Computed values

Q: What does PET-MAD-S 1.6 (machine-learned potential) give for rock-salt LiF (at 3 GPa)?
A: The V/N is 7.7 Å³/atom.
When LiF (Fm-3m) at ambient pressure is measured, the volume is 8.17 Å³/atom (diffraction).

Q: What does PET-OMAD-S (machine-learned potential) give for ordered Si0.5Ge0.5O2 in #109?
A: The V/N is 8.6 Å³/atom.

Task: estimate the DFT-r2SCAN result for Al1 As3 In2 in #119.
Answer: V/N 26.5 Å³/atom

Q: What does DFT-PBEsol give for Ag1 Au1 in #123?
A: The V/N is 16.7 Å³/atom.